Simulation summary

SrPbZr2O6 [P4/mmm] was studied in DFT (LDA), where its calculated band-gap energy equals 3.0 eV.

gamma-CuBr [F-43m] (+2% biaxial strain in the (111) plane) was studied in DFT-PBE (remark: doubtful), where its average in-plane normal stress (+ tensile, − compressive) equals 1.373 GPa.

Within DFT (LDA), cadmium mercury fluoride (Cd<sub>2</sub>HgF<sub>6</sub>) [Immm] (biaxially strained by +1% in the (100) plane) is found to have an electron effective mass of 0.34 m_0.

Within GFN1-xTB (tight binding), AsIn<sub>3</sub>P<sub>2</sub> [P3m1] (biaxially strained by -1.5% in the (0001) plane) (remark: without LO-TO splitting) is found to have a highest phonon wavenumber at q = 0 (without LO–TO splitting) of 342 cm⁻¹.

tantalum vanadium sulfide (TaVS<sub>5</sub>) [I4mm] was studied in TPSS, where its density of states within about 0.2 eV of the Fermi energy equals 0.557 states/eV per atom.

cadmium zinc sulfide (Cd<sub>3</sub>ZnS<sub>4</sub>) [P3m1] (biaxially strained by -1.2% in the (0001) plane) was studied in DFT (LDA), where its electron effective mass equals 0.13 m_0.

gallium aluminum phosphide (Ga<sub>5</sub>AlP<sub>6</sub>) [Cm] (biaxially strained by +4.5% in the (001) plane) was studied in HSE06@PBE, where its calculated band-gap energy equals 1.6 eV.

platinum sulfide (PtS<sub>2</sub>) [P-3m1] was studied in GFN1-xTB (tight binding) (remark: without LO-TO splitting), where its highest phonon wavenumber at q = 0 (without LO–TO splitting) equals 262 cm⁻¹. In the lab, PtS2 (P-3m1) shows a highest zone-centre phonon of 343 cm⁻¹ (film, Raman).

Within DFT (LDA), mercury sulfide (HgS) [P6<sub>3</sub>mc] (initial space group P63mc, form 1) is found to have a mean atomic volume of 24 Å³/atom. Measurements on HgS (F-43m) find a volume of 25.05 Å³/atom (diffraction).

Ge2SiN4 [I-42d] was studied in DFT-r2SCAN, where its mean atomic volume equals 11 Å³/atom.

Within DFT (LDA), InGaAsSb [Pm] (remark: doubtful: it includes the strain energy of another functional's geometry) is found to have a relative energy E<sub>rel</sub> (reference: Pmm2 ordering) of 3.702 meV atom⁻¹.

Within DFT-PBEsol, PtPdSi2 [Pmn21] (+1.6% biaxial strain in the (100) plane) is found to have a mean atomic volume of 15 Å³/atom.

Within DFT-PBEsol, barium strontium titanium oxide (BaSrTi<sub>2</sub>O<sub>6</sub>) [R3m] (biaxially strained by +1% in the (0001) plane) is found to have a mean atomic volume of 13 Å³/atom.

L10 FeNi [P4/mmm] (+0.5% [100] uniaxial strain) was studied in SevenNet-0 (machine-learned potential), where its strain energy per atom equals 0.160 meV atom⁻¹ and its σ<sub>uniaxial</sub> (tensile > 0) equals 0.897 GPa.

the Ag-Au-Cu-Sn compound AgAuCuSn [P3m1] was studied in DFT-PBEsol, where its mean atomic volume equals 17 Å³/atom.

Within DFT-PBE, molybdenum manganese iron boride (Mo<sub>3</sub>Mn<sub>2</sub>FeB) [Fd-3m] is found to have a magnetic moment of 0.3 μ_B/atom.

Cd<sub>2</sub>PbSSe<sub>2</sub> [P-3m1] ((0001) plane strained biaxially by +3.6%, remaining dimensions unchanged) was studied in PBE0@PBE, where its calculated band-gap energy equals 1.5 eV.

alpha-Sn was studied in MACE-MPA-0 (machine-learned potential), where its mean atomic volume equals 36 Å³/atom. When it is measured, the volume is 34.19 Å³/atom (diffraction).

Within DFT-PBEsol, barium lead titanium oxide (BaPbTi<sub>2</sub>O<sub>6</sub>) [Pmm2] (biaxially strained by -0.8% in the (010) plane) is found to have a directionally averaged hole effective mass (harmonic mean) of 0.843 m_0, a strain energy per atom of 1.317 meV atom⁻¹ and an average in-plane normal stress (+ tensile, − compressive) of -1.764 GPa.

CKNO [R3m] was studied in DFT (LDA), where its mean atomic volume equals 18 Å³/atom.

titanium zirconium molybdenum silicide (Ti<sub>2</sub>ZrMoSi<sub>4</sub>) [Pm] (-3% [001] uniaxial strain) was studied in RPBE, where its density of states within about 0.2 eV of the Fermi energy equals 0.596 states/eV per atom.

Within Stillinger-Weber (force field), Cd<sub>6</sub>SSe<sub>5</sub> [P3m1] is found to have a mean atomic volume of 27 Å³/atom.

Within SevenNet-0 (machine-learned potential), the Fe-Mo compound FeMo<sub>7</sub> [Im-3m] is found to have a bulk modulus K of 247 GPa.

potassium iron selenide (KFeSe<sub>2</sub>) [C2/c] (biaxially strained by -3% in the (001) plane) was studied in DFT-PBE (remark: not the ground state), where its d<sub>max</sub> from K to its first coordination shell equals 3.504 Å and its (001) out-of-plane strain equals 1.389 %.

A nanosheet of GeO<sub>2</sub>Pb was studied in WC, where its electron effective mass equals 0.70 m_0.

SeTeZn<sub>2</sub> [P3m1] was studied in PET-OMat-S+D3(BJ) (machine-learned potential) (remark: without LO-TO splitting), where its highest phonon wavenumber at q = 0 (without LO–TO splitting) equals 233 cm⁻¹.

N<sub>2</sub>SiZn [R3m] was studied in DFT-PBEsol, where its unit cell dimension a equals 3.058 Å, its unit cell dimension c equals 15.49 Å, its density ρ equals 4.822 g/cm³, its ⟨d<sub>NN</sub>⟩ equals 1.779 Å, its minimum distance from Zn to its nearest neighbors equals 1.931 Å and its d<sub>max</sub> from Zn to its first coordination shell equals 2.093 Å.

indium aluminum oxide (In<sub>3</sub>AlO<sub>6</sub>) [R3] (+5.4% shear, axes [1-100] and [0001]) was studied in DFT-PBEsol, where its electron effective mass equals 0.18 m_0.

Within DFT-PBE, sodium magnesium antimonide (NaMgSb) [P4/nmm] (remark: doubtful) is found to have a static ε<sub>r</sub> of 18.

SnGe2SiO8 [C2/m] (+3% biaxial strain in the (001) plane, other dimensions held) was studied in DFT (LDA), where its ⟨d<sub>NN</sub>⟩ equals 1.865 Å, its minimum distance from Sn to its nearest neighbors equals 2.045 Å and its d<sub>max</sub> from Sn to its first coordination shell equals 2.060 Å.

Within vdW-DF-C09, cobalt silver silicide (CoAgSi<sub>2</sub>) [Pmn2<sub>1</sub>] (at 1.5 GPa) is found to have a density of states within about 0.2 eV of the Fermi energy of 0.413 states/eV per atom.

antifluorite K<sub>2</sub>Te (+4.5% shear, axes [001] and [110]) was studied in B3PW91, where its calculated band-gap energy equals 3.6 eV.